According to DFT (LDA), CH4N2O [#62] (at 2 GPa) has a theoretical bandgap of 4.78 eV.

At the DFT (LDA) level, PdIn2Br4Cl2 [I4/mmm] (-1.5% uniaxial strain along [001], other dimensions held) shows a theoretical bandgap of 0.00 eV.

According to HSE06+D3, S [C2/c] (at 4 GPa) has a lattice parameter a of 12.19 Å, a length of lattice vector b of 9.668 Å, a lattice constant c of 7.668 Å, a D_calc of 2.482 g/cm3, an average nearest-neighbor distance ⟨d_NN⟩ of 2.013 Å and a minimum first-shell coordination distance d_min of S of 1.997 Å. When S (rhombic α, Fddd) at ambient pressure is measured, the density is 2.07 g/cm³ (293 K).

At the MS2 level, Rb2LiCrH6 [#164] shows a largest on-site spin moment of 2.657 Bohr magnetons.

According to DFT-r2SCAN, TiMo3 [Immm] has a mean density of states in a window of roughly ±0.2 eV centred on E_F of 0.687 states/eV per atom.

According to optB86b-vdW, CoNi [P4/nmm] has a mean density of states in a window of roughly ±0.2 eV centred on E_F of 1.174 states/eV per atom, a Fermi velocity averaged over the Fermi surface of 2.842 10⁵ m/s, a spin polarisation near the Fermi level of -72.50 % and a largest on-site spin moment of 1.602 Bohr magnetons. Measurements on CoNi (alloy, Fm-3m) find an ordered moment of 1.8 μB (for Co, neutron diffuse scattering).

At the DFT-PBEsol level, FeCoAl4O8 [F-43m] (remark: not the ground state) shows a lowest zone-center optical phonon frequency (negative if imaginary) of 189.4 cm⁻¹.

At the DFT-r2SCAN level, Ge4Sn2STe5 [P3m1] shows a Debye characteristic temperature from elastic data of 206.9 K.

At the DFT (LDA) level, PdCuAsO [#129] (under biaxial strain of +1.5% in the (001) plane) shows a mean density of states in a window of roughly ±0.2 eV centred on E_F of 0.528 states/eV per atom.

At the DFT-r2SCAN level, CaSn2Se3 [#71] shows a lattice parameter a of 4.251 Å, a length of lattice vector b of 6.001 Å, a lattice constant c of 12.81 Å, a D_calc of 5.227 g/cm3 and an average nearest-neighbor distance ⟨d_NN⟩ of 2.990 Å.

According to DFT (LDA), C10H8N6 [#4] (at 1 GPa) (remark: doubtful) has a CBM effective mass of 4.34 m0.

At the DFT-PBEsol level, Sr2CaMgCl8 [#65] (under biaxial strain of +2% in the (100) plane) shows a mean atomic volume of 29.2 Å3/atom.

At the DFT-HSE06 level, LaBi2O4Cl [#123] shows a theoretical min. direct gap of 2.835 eV. When LaBi2O4Cl (P21/c) is measured, the band gap is 2.79 eV (powder, optical absorption edge).

According to PET-MAD-S 1.6 (machine-learned potential), Ca2MgHgAs4 [#119] has a heat of formation of -0.74 eV per atom.

At the DFT-PBEsol level, CdZrF6 [#67] (same cell size and shape as PbZrF6) shows a directional harmonic mean hole mass ⟨1/m_h*⟩⁻¹ of 1.946 m0 and a median energy of optical transitions of 9.689 eV.

According to DFT-PBEsol, RuFeP4 [#10] has a lowest zone-center optical phonon frequency (negative if imaginary) of 200.0 cm⁻¹.

At the DFT-HSE06 level, Rh4NiSi2 [#166] shows a lowest zone-center optical phonon frequency (negative if imaginary) of 143.0 cm⁻¹.

At the DFT-r2SCAN level, CuAg5As2S8 [#5] (at 0.5 GPa) shows a mean atomic volume of 21.6 Å3/atom.

At the DFT-r2SCAN level, RuSn2 [#140] shows a mean density of states in a window of roughly ±0.4 eV centred on E_F of 0.628 states/eV per atom, an arithmetic mean of the Voigt and Reuss shear moduli of 68.55 GPa, a modulus of elasticity (Hill average) of 175.5 GPa, a C11 of 232.7 GPa, a C12 of 86.27 GPa and a C13 of 85.56 GPa.

According to DFT-r2SCAN, Na2BeGeAs2 [P3m1] (remark: doubtful) has a directional harmonic mean hole mass ⟨1/m_h*⟩⁻¹ of 0.633 m0.

At the DFT-r2SCAN level, Co2AuAl4 [#44] shows a mean atomic volume of 13.5 Å3/atom.

According to MACE-MPA-0 (machine-learned potential), Sn5Ge2C3 [#160] has a B_0 of 61 GPa.

At the DFT-HSE06 level, InB3SbAs3 [#1] shows a theoretical min. direct gap of 0.385 eV.

At the PET-MAD-S 1.6 (machine-learned potential) level, CaMoS4 [I41/a] shows a B_0 of 42 GPa.